According to DFT-PBEsol, chalcopyrite CuAlS2 (space group I-42d) has an atomic volume of 18.1 Å^3/atom. In experiments on CuAlS2 (I-42d), the volume is 18.38 Å³/atom (diffraction).
At the r2SCAN+rVV10 level, TaVSSe3 (space group P3m1, #156) (lattice fixed to that of TaSnSSe3) shows a total magnetic moment per atom of 0.19 Bohr magnetons per atom.
At the MACE-MPA-0 (machine-learned potential) level, Mg2LaSmCu4 (space group P-6m2) (+0.5% uniaxial strain along [0001]) shows an E(ε) − E(0) of 0.062 meV/atom and a uniaxial normal stress (compression negative) of 0.189 GPa.
At the DFT-PBEsol level, KNbN2 (space group Fd-3m) (remark: without LO-TO splitting) shows a highest-frequency Γ mode without LO–TO splitting of 1082 1/cm.
According to DFT-PBEsol, Ag2CdSiTe4 (space group Aem2, #39) (remark: doubtful: it relaxed to a cell whose proportions differ from the given one's by over 8%) has a total energy with respect to the I-42m-ordered phase of 61.22 meV/atom.
According to AM05, PtAs (space group P63/mmc, #194) (remark: without LO-TO splitting) has a highest-frequency Γ mode without LO–TO splitting of 195 1/cm.
According to DFT (LDA), MnAs2Se2 (space group P-3m1, #164) has an electronic density of states near the Fermi level (within about 0.2 eV) of 0.493 states/eV per atom, a largest single-site spin moment (m_max) of 2.124 μ_B, a MAE (positive for easy axis) of -0.091 meV/atom, a magnetocrystalline anisotropy energy per unit volume (positive values favor an easy axis) of -0.703 MJ/m³ and an atomic orbital magnetic moment (most magnetic element) of 0.024 μ_B.
According to DFT (LDA), TaNb3S5Te3 (space group P3m1, #156) has an electronic density of states near the Fermi level (within about 0.4 eV) of 0.698 states/eV per atom.
According to MACE-MPA-0 (machine-learned potential), PbPd6Bi (space group Amm2) has an atomic volume of 17.7 Å^3/atom.
At the DFT-PBEsol level, RbGeO (space group I4/mmm, #139) (2 GPa) shows a calculated bandgap energy of 0.00 eV.
According to DFT-r2SCAN, Cu3Fe2Co (space group Pm, #6) (2 GPa) has an electronic density of states near the Fermi level (within about 0.2 eV) of 0.527 states/eV per atom, a DOS spin polarization near EF of -43.83 % and a largest single-site spin moment (m_max) of 2.755 μ_B.
At the DFT-PBEsol level, Ba2BiVN4 (space group P4mm) shows a formation energy per atom of -0.51 eV atom⁻¹.
According to rVV10, Heusler TiRu2Al (space group Fm-3m, #225) has an atomic volume of 14.3 Å^3/atom.
At the TASK level, Be2SSe (space group I-42d, #122) shows a harmonic mean of the directional hole effective masses of 0.552 m_e.
At the DFT-PBEsol level, VTa2Si2 (space group P4/mbm) shows a formation energy per atom of -0.59 eV atom⁻¹.
At the DFT-PBEsol level, CuGaSiTe4 (space group I-4, #82) (lattice fixed to that of CuInSiTe4) shows a bulk modulus of 26 GPa.